{"formula": "Bi2RuFeO6", "sg": "R3", "case": "+1.2% uniaxial strain along [0001]", "xc": "DFT-PBEsol", "density of states N(E) averaged over approximately EF ± 0.2 eV [states/eV per atom]": 0.681, "spin polarization P close to the Fermi level [%]": 23.28, "largest atomic spin magnetic moment [μB]": 3.606, "strain energy [meV atom⁻¹]": 0.183, "uniaxial stress (+ tensile, − compressive) [GPa]": 0.685}
{"formula": "Ga4As3Sb", "sg": "Cm", "case": "biaxially strained by +1% in the (001) plane", "xc": "PET-OMat-S (machine-learned potential)", "V/N [Å^3/atom]": 25.7}
{"formula": "MoPt2Si3", "sg": "Pmc2_1", "case": "+1% uniaxial deformation along [100]", "xc": "DFT (r2SCAN)", "density of states N(E) averaged over approximately EF ± 0.4 eV [states/eV per atom]": 0.199, "strain energy [meV atom⁻¹]": 1.156, "uniaxial stress (+ tensile, − compressive) [GPa]": 2.438}
{"formula": "InGaPAs", "sg": "R3m", "case": "biaxially strained by +0.75% in the (0001) plane", "xc": "DFT-PBE", "unit cell dimension a [Å]": 4.172, "c-axis length [Å]": 20.20, "density ρ [g/cm^3]": 4.750, "average nearest-neighbour interatomic distance [Å]": 2.467, "shortest center-to-vertex distance in the P coordination polyhedron [Å]": 2.384, "longest P–neighbour distance in the first coordination sphere [Å]": 2.566}
{"formula": "SnSi4C5", "sg": "R3m", "case": "biaxially strained by +1.5% in the (0001) plane", "xc": "DFT (LDA)", "computed Eg^dir [eV]": 2.744}
{"formula": "MgZn2Te3", "sg": "P63mc", "case": "on the lattice of CdZn2Te3", "xc": "DFT (r2SCAN)", "remark": "without LO-TO splitting", "highest phonon wavenumber at q = 0 (without LO–TO splitting) [cm^-1]": 289}
{"formula": "Cu2S", "sg": "P4_32_12", "case": "+0.5% uniaxial deformation along [110]", "lab value": "unstrained Cu2S (P43212): volume = 15.02 Å³/atom (diffraction)", "xc": "r2SCAN+D3(BJ)-ATM", "V/N [Å^3/atom]": 14.4}
{"formula": "antifluorite Mg2Sn", "case": "at 2 GPa", "lab value": "Mg2Sn (Fm-3m) at ambient pressure: volume = 25.80 Å³/atom (diffraction)", "xc": "DFT-PBEsol", "V/N [Å^3/atom]": 24.7}